DFT results

crystal & symmetry & system & functional & remark & result & experimental value \\
\hline
berndtite (SnS$_{2}$) & P$\bar{3}$m1 & - & N12-SX & - & theoretical band gap 2.38 eV & band gap 2.2 eV (n-type) \\
CdZn5Se3Te3 & P3m1 & - & Stillinger-Weber (force field) & - & compression modulus 68 GPa & - \\
CaMgAgY & F$\bar{4}$3m & - & PET-OMat-S (machine-learned potential) & - & lowest zone-center optical phonon frequency (negative if imaginary) 69.86 1/cm & - \\
Mg$_{3}$PCl$_{3}$ & Pm$\bar{3}$m & - & r2SCAN meta-GGA & - & average volume per atom 20.1 Å³ per atom & - \\
W$_{2}$NbMo & P$\bar{1}$ & - & OFR2 & - & density of states within about 0.4 eV of the Fermi energy 0.454 states/eV per atom & - \\
PdNiO2 & R-3m & - & MACE-MPA-0 (machine-learned potential) & without LO-TO splitting & ω$_{max}$(Γ) 519 1/cm & - \\
PdTe & R3m & - & HSEsol & - & theoretical band gap 0.00 eV & PdTe (NiAs type, P63/mmc): band gap 0 eV (a metal, no gap) \\
Mg$_{2}$TiPb & C2/m & - & PBEsol+DMFT & - & highest long-lived on-site d-electron moment in the paramagnetic (PM) phase 0.850 μB; maximum instantaneous local moment of a d shell 1.945 μB; quasiparticle mass enhancement 1.757 & - \\
L11 PtCu & - & - & r²SCAN+SOC & - & average volume per atom 13.6 Å³ per atom & - \\
TaB$_{2}$F$_{8}$ & C2/m & - & r²SCAN+rVV10 & - & heat of formation -2.52 eV per atom & - \\
Ca$_{2}$Al$_{2}$O$_{5}$ & Ima2 & - & r²SCAN0 & - & theoretical smallest direct gap 6.528 eV & - \\
Ba$_{2}$LaBiO$_{6}$ & Fm$\bar{3}$m & - & vdW-DF2 & - & lowest zone-center optical phonon frequency (negative if imaginary) -144.8 1/cm & - \\
MgCd$_{2}$ZnTe$_{4}$ & R3m & - & DFT-LDA & - & orientationally averaged effective hole mass (harmonic average) 0.190 m₀ & - \\
Ti$_{4}$C$_{5}$ & I4/m & constrained to the Ti$_{4}$N$_{5}$ lattice & r2SCAN meta-GGA & - & average nearest-neighbour interatomic distance 2.053 Å; C-site bond distance averaged over the first neighbor shell 2.083 Å & - \\
V$_{4}$NbSi$_{4}$ & I4/m & - & PET-OMat-S (machine-learned potential) & - & average volume per atom 14.4 Å³ per atom & - \\
L12 Ni$_{3}$Fe & - & - & DFT-LDA & without LO-TO splitting & ω$_{max}$(Γ) 294 1/cm & - \\
Ca$_{2}$PdNiZn & Imm2 & P = 20 GPa & HSE12 & - & theoretical band gap 0.00 eV & - \\
ZrPt5 & Cmmm & - & SevenNet-0 (machine-learned potential) & - & average volume per atom 16.4 Å³ per atom & - \\
CuAlTe2 & I-42d & - & PBEsol+D3 & - & average volume per atom 26.5 Å³ per atom & - \\
BeCd4S5 & I-4 & at 2 GPa & DFT (PBEsol) & - & average volume per atom 21.4 Å³ per atom & - \\
PbTiO$_{3}$ & P2$_{1}$/m & - & DFT-LDA & doubtful: it includes the strain energy of another functional's geometry & heat of formation -2.56 eV per atom & PbTiO3 (P4mm): formation enthalpy -1191 kJ/mol (single crystal, 298 K, Knudsen effusion mass spectrometry with DSC heat capacities) \\
MnP & Cmcm & - & HSE06 hybrid DFT & without LO-TO splitting & ω$_{max}$(Γ) 530 1/cm & - \\
Ga$_{4}$AlP$_{4}$As & Imm2 & +1.6% equibiaxial strain in (010) & r2SCAN meta-GGA & - & theoretical band gap 1.62 eV & - \\
PtCu5 & P4/mmm & - & PET-MAD-S 1.6 (machine-learned potential) & - & average volume per atom 12.2 Å³ per atom & - \\